DFT results

| crystal | space group | case | functional | remark | result | measured |
|---|---|---|---|---|---|---|
| cubic Ba₂ZrSnO₆ | Fm3̄m, #225 | - | r²SCAN+SOC | doubtful | hole mass (harmonic mean over directions) 1.232 m_e | - |
| NiSe | - | sheet | DFT-LDA | - | magnetic moment 0.30 μB per atom | - |
| monoclinic In₂Ga₃P₃As₂ | Cm, #8 | - | DFT-LDA | - | calculated smallest direct gap 0.278 eV | - |
| trigonal Ga₃NAs₂ | P3m1, #156 | uniaxial [0001] strain of -1% | GGA-PBE | - | volume 19.5 Å³ per atom | - |
| orthorhombic MnRu₃ | Cmmm, #65 | - | r²SCAN | - | magnetic moment 1.45 μB per atom | - |
| BaSrPb2O6 | Pmma | Pmma order with 33% unlike pairs | GGA-PBEsol | - | formation energy -1.80 eV per atom | - |
| trigonal In₂AlAs₃ | P3m1, #156 | uniaxial [11̄00] strain of -2% | HSE03 | - | calculated smallest direct gap 0.822 eV | - |
| orthorhombic GaBNSb | Pmm2, #25 | - | GGA-PBEsol | - | formation energy -0.05 eV per atom | - |
| trigonal Sn₄SiC₃ | P3m1, #156 | - | DFT-LDA | - | calculated band gap 0.00 eV | - |
| monoclinic Au₂PdIn₃Sn₆ | Cm, #8 | under biaxial strain of -0.75% in the (100) plane | PET-OMAD-S (machine-learned potential) | - | energy relative to the unstrained cell 0.533 meV/atom; mean in-plane stress, positive in tension -0.451 GPa | - |
| GeO2 | P42/mnm | on the lattice of TiO2 | rigid-ion Morse (force field) | - | elastic constant C44 92.13 GPa; Poisson's ratio (Hill average) 0.237; longitudinal speed of sound in a polycrystal 7.223 km/s; transverse speed of sound in a polycrystal 4.239 km/s; elastic Debye temperature 639.6 K | unstrained GeO2 (rutile structure, P42/mnm): C44 = 161.5 GPa (298 K); unstrained GeO2 (rutile, P42/mnm): Poisson's ratio = 0.256 (293 K, Hill average of single-crystal elastic constants, ultrasonic pulse), longitudinal speed of sound = 8.56 km/s (298 K), transverse speed of sound = 4.9 km/s (298 K); unstrained GeO2 (tetragonal, P42/mnm): Debye temperature = 870 K |
| orthorhombic TaWNb | Amm2, #38 | - | r²SCAN | - | density 14.73 g/cm³; mean distance to the nearest neighbour 2.793 Å; lattice constant a 3.240 Å; lattice constant b 4.620 Å; lattice constant c 13.79 Å; mean distance from the Nb site to its 8 nearest neighbours 2.821 Å | - |
| tetragonal zirconium titanate (ZrTiO₄) | I4̄m2, #119 | under biaxial strain of +2% in the (001) plane | GGA-PBE | - | volume 13.3 Å³ per atom | - |
| tetragonal magnesium titanium trioxide (MgTiO₃) | P4mm, #99 | under 5 GPa | r²SCAN | - | lattice constant a 3.669 Å; lattice constant c 4.327 Å; density 3.426 g/cm³; mean distance to the nearest neighbour 1.871 Å; shortest distance from Mg to its first shell of neighbours 2.047 Å; longest distance from Mg to its first shell of neighbours 2.047 Å | MgTiO3 (hexagonal, R-3) at ambient pressure: density = 3.85 g/cm³ (298 K) |
| cubic LiMg₂Ga | Fm3̄m, #225 | - | GGA-PBE | - | density 2.779 g/cm³; mean distance to the nearest neighbour 2.897 Å; lattice constant a 6.690 Å; mean distance from the Ga site to its 8 nearest neighbours 2.897 Å | a = 6.569 Å (diffraction) |
| Ga2GeSiO7 | Cm | - | r²SCAN | - | volume 11.0 Å³ per atom | - |
| BiInGa2O6 | P-3m1 | - | HSE | - | calculated smallest direct gap 3.066 eV | - |
| tetragonal MgZnCrO₄ | P4₃22, #95 | - | r²SCAN | - | largest spin moment on one atom 2.120 μB | - |
| tetragonal Fe₃CoPtNi | P4mm, #99 | - | EAM (force field) | doubtful: it relaxed to a cell whose proportions differ from the given one's by over 8% | volume 11.6 Å³ per atom | - |
| orthorhombic NaCoCl₃ | Cmcm, #63 | under biaxial strain of +1.6% in the (001) plane | GGA-PBE | - | volume 20.5 Å³ per atom | - |
| metallic silver (Ag) | - | - | GGA-PBEsol | - | volume 16.6 Å³ per atom | volume = 16.87 Å³/atom (diffraction) |
| orthorhombic TaRuRhCo | Pmmm, #47 | - | GGA-PBEsol | - | formation energy -0.33 eV per atom | - |
| tetragonal perovskite potassium metaniobate | - | -2.25% [110] uniaxial strain, lateral dimensions fixed | r²SCAN+D3(BJ)-ATM | - | energy relative to the unstrained cell 7.151 meV/atom; uniaxial stress, positive in tension -8.051 GPa | - |
| monoclinic NaP₂BiSe₆ | P2₁, #4 | under biaxial strain of -1% in the (001) plane | revPBE+D3(BJ) | - | hole mass (harmonic mean over directions) 1.415 m_e | - |
| CuAl3 | Cmmm | - | MACE-MPA-0 (machine-learned potential) | - | shear modulus (Hill average) 28.70 GPa; Young's modulus (Hill average) 78.15 GPa; Poisson's ratio (Hill average) 0.361; longitudinal speed of sound in a polycrystal 5.752 km/s; transverse speed of sound in a polycrystal 2.680 km/s; elastic Debye temperature 364.2 K | - |
| MnTiCl₆ | - | freestanding sheet, strained +2.4% along both in-plane axes | PBE+D2 | - | electron affinity 5.66 eV | - |
| monoclinic MoReS₂Se₂ | Pm, #6 | under biaxial strain of +2.4% in the (001) plane | PBE+D3(BJ) | - | lattice constant a 5.753 Å; lattice constant b 3.222 Å; lattice constant c 12.38 Å; density 7.296 g/cm³; mean distance to the nearest neighbour 2.444 Å; shortest distance from Se to its first shell of neighbours 2.492 Å | - |
| Hf2Zr2AuCu | C2/m | -1.5% biaxial strain in the (010) plane | GGA-PBEsol | - | volume 19.0 Å³ per atom | - |
| La4Ni3O10 | I4/mmm | +1% uniaxial strain along [001] | GGA-PBEsol | - | volume 11.7 Å³ per atom | unstrained La4Ni3O10 (Cmce): volume = 12.16 Å³/atom (diffraction) |
| CSi5 | Imm2 | - | GGA-PBE | - | volume 16.5 Å³ per atom | - |
| SnGe3 | P3m1 | - | GFN1-xTB (tight binding) | - | volume 26.2 Å³ per atom | - |
| cubic Ir₃MnN | Pm3̄m, #221 | same cell size and shape as Ir₃CdN | GGA-PBE | - | density of states within about 0.2 eV of the Fermi level 0.919 states/eV per atom; spin polarisation near the Fermi level -4.61 %; largest spin moment on one atom 4.174 μB | - |